Computed values

| compound | space group | system | method | remark | magnetic moment [μ_B/atom] | observed |
|---|---|---|---|---|---|---|
| antiperovskite Mn4N | Pm-3m | - | r2SCAN | - | 2.81 | saturation moment per atom = 0.234 μB (ε, 77 K) |
| Co4PtNi | P6/mmm | at 12 GPa | HSE06 | - | 1.53 | - |
| rhombohedral CoCu3 | R-3m | - | OFR2 | - | 0.41 | - |
| V4ZrS5Se5 | P3m1 | - | rVV10 | - | 0.26 | - |
| L12 CoPt3 | - | sheared by +3.6% between the [110] and [001] axes | TPSS | - | 0.72 | unstrained Co0.25Pt0.75 (Pm-3m): saturation moment per atom = 0.61 μB |
| VRhSb | F-43m | at 5 GPa | HSE06 | - | 0.38 | - |
| tetragonal MnNi5 | P4/mmm | - | PBEsol | not the ground state | 0.46 | - |
| FeO | Cmc21 | on the lattice of CoO | SCAN+rVV10 | - | 0.00 | - |
| orthorhombic HfAgNiCu | Pmmm | keeping the HfRhNiCu lattice | LDA (VWN) | - | 0.00 | - |
| tetragonal Mn2Fe2N | P4/mmm | - | MS-B86bl | - | 2.41 | - |
| rhombohedral TiNbMo2O6 | R3 | - | HSE06 | - | 0.30 | - |
| monoclinic H4CrO2Br2 | C2/m | - | PBEsol+U | - | 0.44 | - |